Pt₇Co (space group Fm3̄m), same cell size and shape as Ru₇Co / r2SCAN meta-GGA / net moment 0.50 μB/atom
SrCuMn₂F₈ (space group Cmmm), same cell size and shape as SrCuFe₂F₈ / PBEsol+DMFT / largest lasting moment of a d shell in the paramagnet 4.903 μB / largest instantaneous moment of a d shell 4.912 μB
CoAu₃In₃Sn (space group Pmm2), ferromagnetic (010) sheets with alternating magnetization / r2SCAN meta-GGA (remark: doubtful: it includes the strain energy of another functional's geometry) / energy relative to the ferromagnetic start 60.50 meV per Co atom
ZnO (zinc monoxide) (space group P3m1) / rigid-ion Morse (force field) / volume 11.7 Å³/atom; vs lab value: ZnO (P63mc): volume = 11.90 Å³/atom (298 K, diffraction)
Sb₃Ga₃N₅As (space group P3m1) / PBEsol+D3(BJ) / density of states within about 0.4 eV of the Fermi level 0.216 states/eV per atom
ordered ZnS₀.₄Se₀.₄Te₀.₂ (space group P1̄) / HSE06 hybrid DFT / density of states within about 0.2 eV of the Fermi level 0.075 states/eV per atom
CsBaI3 (space group Cmcm) / HSE06 hybrid DFT / density 4.013 g/cm³ / mean distance to the nearest neighbour 3.522 Å / lattice constant a 5.076 Å / lattice constant b 16.73 Å / lattice constant c 12.69 Å / mean distance from the Ba site to its 6 nearest neighbours 3.452 Å; vs lab value: CsBaI3 (phase not stated): density = 4.8 g/cm³ (single crystal, Eu-doped)
Pb3SnSe4 (space group I4/mmm) / MACE-MPA-0 (machine-learned potential) / energy of formation -0.54 eV/atom
RbAlP (space group C2/m), +0.8% strain applied along the [010] axis / HSE06 hybrid DFT / lattice constant a 10.69 Å / lattice constant b 3.987 Å / lattice constant c 8.448 Å / density 3.044 g/cm³ / mean distance to the nearest neighbour 2.698 Å / shortest distance from Rb to its first shell of neighbours 3.194 Å
BeCN₂ (space group I4̄2d), ε_biax = -0.75% in the (001) plane / PET-MAD-S 1.6 (machine-learned potential) / volume 9.3 Å³/atom
ordered CuBr₀.₅I₀.₅, isolated sheet / r2SCAN meta-GGA / mean distance to the nearest neighbour 2.508 Å / height between the outermost atoms 3.686 Å / lattice constant a 4.037 Å / mean distance from the Cu site to its 7 nearest neighbours 2.629 Å
MgCu₃S₃Te (space group P3m1) / r2SCAN meta-GGA / volume 20.4 Å³/atom